Calculated properties

SevenNet-l3i5 (machine-learned potential) gives CsCl-type ruthenium aluminide a cell volume per atom of 13.6 Å^3/atom. Measurements on it find a volume of 13.39 Å³/atom (diffraction).
optB88-vdW predicts that SnCu2Ag (space group Amm2) (-1.5% biaxial strain parallel to (100)) has a density of electronic states g(E) within roughly 0.2 eV on either side of the Fermi level of 0.276 states/eV per atom, a strain energy Es of 3.470 meV/atom and a mean biaxial stress (tension positive) of -1.841 GPa.
MS2 predicts that NiCl2 (nickel(II) chloride) (space group P-3m1) has a total magnetic moment per atom of 0.67 μ_B/atom.
PBE gives zinc-blende titanium carbide a crystal density of 3.762 g/cm3, an average nearest-neighbor distance of 2.048 Å, a length of lattice vector a of 4.729 Å and a shortest distance between titanium and a neighbouring atom of 2.048 Å. Experiment gives TiC (cubic, Fm-3m) a density of 4.93 g/cm³ (293 K).
SevenNet-0 (machine-learned potential) gives Sr3ZrTi2O9 (space group P-3m1) (-1.5% uniaxial strain along [0001]) a strain energy Es of 2.025 meV/atom and a uniaxial stress σ (positive in tension) of -3.264 GPa.
PBEsol predicts that Ga2CaGeO6 (space group R-3) (at a pressure of 3 GPa) (remark: doubtful) has a reciprocal of the direction-averaged inverse hole effective mass of 1.629 m_e.
PBE gives ScBiAl2O6 (space group R3) (-0.8% uniaxial strain along [0001]) a cell volume per atom of 10.7 Å^3/atom.
r²SCAN gives Föppl-structure lithium peroxide (-1.5% biaxial strain parallel to (0001)) (remark: doubtful) a reciprocal of the direction-averaged inverse hole effective mass of 2.676 m_e.
r²SCAN gives NbAs (niobium arsenide) (space group I41md) (lattice fixed to that of NbP) a bulk modulus B0 of 257 GPa. Measurements on NbAs (tetragonal, I41md) find a bulk modulus of 180 GPa (high-pressure XRD).
LDA predicts that a nanosheet of HfSSe has a theoretical band-gap energy of 0.53 eV.
r²SCAN+rVV10 predicts that ScB6N7 (space group Fmm2) has an electron band mass of 0.68 m_e.
LDA gives Pb2Si3C3Sn2 (space group R3m) (at 12 GPa) a relative volume variation of -10.65 %.
HSE06@PBE predicts that GeSi3O8 (space group C2) (uniaxial strain ∥ [010]: +2.4%) has a theoretical min. direct gap of 6.700 eV.
PBEsol predicts that a nanosheet of HfSrSe6 has a density of electronic states g(E) within roughly 0.2 eV on either side of the Fermi level of 0.324 states/eV per atom.
rev-vdW-DF2 predicts that Sn2SeTe (space group C2/m) has a mean bond length between the Sn site and its 5 nearest neighbours of 3.063 Å.
SCAN gives SiGe (space group Pmma) (at a pressure of 3 GPa) (remark: without LO-TO splitting) a maximum zone-center phonon frequency (no LO-TO splitting) of 513 1/cm. Experiment gives Si0.5Ge0.5 (diamond-type random alloy, Fd-3m) a highest zone-centre phonon of 490 cm⁻¹ (film, 300 K, Raman scattering).
PBE predicts that a nanosheet of NiBr2 (nickel(II) bromide) (uniaxial strain εyy = -2%, y in-plane and ⊥ shortest lattice vector) has a maximum local spin moment of 1.396 μ_B, a strain energy Es of 2.150 meV/atom and a uniaxial stress (tension positive) of -0.901 N/m.
r²SCAN gives FeMn5Ge2 (space group Amm2) an E_f of -0.08 eV atom⁻¹.
PBEsol gives a nanosheet of In2TeSe (in-plane strain: +1%, biaxial) a reciprocal of the direction-averaged inverse hole effective mass of 0.768 m_e, a strain energy Es of 1.097 meV/atom and an avg. in-plane σ2D (tension > 0) of 0.315 N/m.
PBE0@PBE predicts that a nanosheet of GaSe (gallium selenide) has a theoretical min. direct gap of 3.759 eV.
SevenNet-l3i5 (machine-learned potential) predicts that Cr2Ta (space group P63/mmc) (at a pressure of 10 GPa) has a lowest zone-centre optic mode frequency (negative when imaginary) of 80.51 1/cm.
PET-OMat-S (machine-learned potential) gives CrTi2Hf3N6 (space group Pm) (remark: without LO-TO splitting) a maximum zone-center phonon frequency (no LO-TO splitting) of 586 1/cm.
LDA gives PbCrSr2O6 (space group Fm-3m) a total magnetic moment per atom of 0.20 μ_B/atom.
PET-OMat-S (machine-learned potential) gives Ru2Rh3Co3 (space group P3m1) (+2% biaxial strain in the (0001) plane) a strain energy Es of 13.73 meV/atom and a mean biaxial stress (tension positive) of 8.105 GPa.